Calculated properties

Task: estimate the MACE-MPA-0 (machine-learned potential) result for HfZrO₄ [Pmmn] (pressurized to 8 GPa).
Answer: volume per atom 11.1 Å3/atom

Task: estimate the PBE result for SiO₂ [P6₃22] (pressurized to 2 GPa).
Answer: volume per atom 15.4 Å3/atom
When SiO2 (P3121) at ambient pressure is measured, the volume is 12.62 Å³/atom (diffraction).

Task: estimate the PBEsol result for SnCdF₄ [R-3m] (remark: doubtful: it includes the strain energy of another functional's geometry).
Answer: formation energy per atom -2.16 eV/atom

Task: estimate the LDA result for Al2SeS [P-6m2].
Answer: computed min. direct gap 2.267 eV